We ran BEEF-vdW on TiRh2 (Cmmm, no. 65) (+1% (001) biaxial strain) and found that its cell volume per atom is 15 Å3/atom.
When Mg3Sn2Te5 (C2/m) is calculated with PET-OMAD-S (machine-learned potential), the cell volume per atom is 28 Å3/atom.
When RbKCaSnO4 (P2/m, no. 10) is calculated with r2SCAN meta-GGA, the cell volume per atom is 15 Å3/atom.
We ran PET-OMAD-S (machine-learned potential) on K4CdAs2 (R-3m) and found that its cell volume per atom is 37 Å3/atom. Experimentally, it has a volume of 38.42 Å³/atom (diffraction).
We ran r2SCAN meta-GGA on PbHfO3 (R-3, no. 148) and found that its cell volume per atom is 17 Å3/atom. In the lab, PbHfO3 (Pbam) shows a volume of 14.12 Å³/atom (diffraction).
We ran SevenNet-l3i5 (machine-learned potential) on GdYMn2Fe2Si4 (C222, no. 21) and found that its cell volume per atom is 16 Å3/atom.
We ran optB86b-vdW on RaAu2I6 (I4/mmm, no. 139) (remark: doubtful: the cell's symmetry or starting geometry may have kept it from a lower structure) and found that its cell volume per atom is 38 Å3/atom.
We ran r2SCAN meta-GGA on La2Hf2O7 (C2/m, no. 12) and found that its cell volume per atom is 18 Å3/atom.